DFT results

KPaS3 (space group R-3) was studied in r2SCAN+rVV10 shifted to the HSE06 gap, where its refractive index in the long-wavelength limit equals 2.26, its optical dielectric constant equals 5.13, its index of refraction at 589 nm equals 2.44, its Δn (long-wavelength limit) equals 0.193, its birefringence (λ = 589 nm) equals 0.279 and its Vd equals 7.8. Within r2SCAN shifted to the HSE06 gap, AcRh2O6 (space group P-31m, No. 162) is found to have a refractive index in the long-wavelength limit of 4.72, an optical dielectric constant of 22.3, an index of refraction at 589 nm of 2.01, a Δn (long-wavelength limit) of 2.074, a birefringence (λ = 589 nm) of 0.659 and a photon energy hν at the 1 per micron onset of direct absorption of 0.52 eV. Within r2SCAN shifted to the HSE06 gap, Rb2Al2P2O (space group C2/m) is found to have a refractive index in the long-wavelength limit of 2.24, an optical dielectric constant of 5.01, an index of refraction at 589 nm of 2.37, a Δn (long-wavelength limit) of 0.295, a birefringence (λ = 589 nm) of 0.389 and a Vd of 13. Within r2SCAN shifted to the HSE06 gap, CsAgTc2O8 (space group C2/m, No. 12) is found to have a refractive index in the long-wavelength limit of 2.02, an optical dielectric constant of 4.06, an index of refraction at 589 nm of 2.10, a Δn (long-wavelength limit) of 0.112, a birefringence (λ = 589 nm) of 0.162 and a Vd of 15. Within r2SCAN shifted to the HSE06 gap, Ca3Be6(B3O10)(BO3)2F (space group P63/m, No. 176) is found to have a refractive index in the long-wavelength limit of 1.66, an optical dielectric constant of 2.75, an index of refraction at 589 nm of 1.67, a Δn (long-wavelength limit) of 0.031, a birefringence (λ = 589 nm) of 0.032 and a Vd of 91. Within r2SCAN shifted to the HSE06 gap, RbCuO (space group I4/mmm, No. 139) is found to have a refractive index in the long-wavelength limit of 1.86, an optical dielectric constant of 3.46, an index of refraction at 589 nm of 1.94, a Δn (long-wavelength limit) of 0.115, a birefringence (λ = 589 nm) of 0.154 and a Vd of 13. Ga2Se3 (space group I41md, No. 109) was studied in r2SCAN+rVV10 shifted to the HSE06 gap, where its refractive index in the long-wavelength limit equals 2.42, its optical dielectric constant equals 5.85, its index of refraction at 589 nm equals 2.57, its Δn (long-wavelength limit) equals 0.004, its birefringence (λ = 589 nm) equals 0.024 and its Vd equals 12. As measured, Ga2Se3 (F-43m) has a refractive index of 2.7 (Wemple-DiDomenico fit to the index from reflectance below the gap). As measured, Ga2Se3 (phase not stated) has an electronic permittivity of 8.9. LiCrO2 (space group Fd-3m, No. 227) was studied in r2SCAN+U shifted to the HSE06 gap, where its refractive index in the long-wavelength limit equals 2.02, its optical dielectric constant equals 4.08, its index of refraction at 589 nm equals 2.06, its Vd equals 36, its photon energy hν at the 1 per micron onset of direct absorption equals 5.18 eV and its theoretical absorption onset relative to the band gap equals 0.22 eV. Within r2SCAN+rVV10 shifted to the HSE06 gap, PrHBrCl (space group R3m) is found to have a refractive index in the long-wavelength limit of 2.01, an optical dielectric constant of 4.05, an index of refraction at 589 nm of 2.07, a Δn (long-wavelength limit) of 0.122, a birefringence (λ = 589 nm) of 0.140 and a Vd of 26. Sr2TeS (space group P63/mmc, No. 194) was studied in r2SCAN+rVV10 shifted to the HSE06 gap, where its refractive index in the long-wavelength limit equals 2.23, its optical dielectric constant equals 4.98, its index of refraction at 589 nm equals 2.37, its Δn (long-wavelength limit) equals 0.022, its birefringence (λ = 589 nm) equals 0.009 and its photon energy hν at the 1 per micron onset of direct absorption equals 3.08 eV. CsLiCdO2 (space group C2/m, No. 12) was studied in r2SCAN shifted to the HSE06 gap, where its refractive index in the long-wavelength limit equals 1.91, its optical dielectric constant equals 3.65, its index of refraction at 589 nm equals 1.98, its Δn (long-wavelength limit) equals 0.077, its birefringence (λ = 589 nm) equals 0.102 and its Vd equals 14. Within r2SCAN+U shifted to the HSE06 gap, BaNiCo2Cl8 (space group P-3, No. 147) is found to have a refractive index in the long-wavelength limit of 1.83, an optical dielectric constant of 3.36, an index of refraction at 589 nm of 1.87, a Δn (long-wavelength limit) of 0.001, a birefringence (λ = 589 nm) of 0.001 and a Vd of 30.